Calculated properties

* C8H4N2S2 (space group P21/c): r2SCAN+rVV10 mean atomic volume 11.4 Å³/atom; vs measured: volume = 11.69 Å³/atom (153 K, diffraction)
* C8H11Cl2CuN2 (space group P-1): r2SCAN+rVV10 shifted to the HSE06 gap photon energy hν at the 1 per micron onset of direct absorption 3.51 eV, calculated blueshift of the absorption onset from the bandgap 0.06 eV, photon energy hν at the 10 per micron onset of direct absorption 4.32 eV, direct absorption coefficient at 589 nm 0.00 per μm, photovoltaic efficiency limit of a 0.5 μm film from direct optical transitions 0.8 %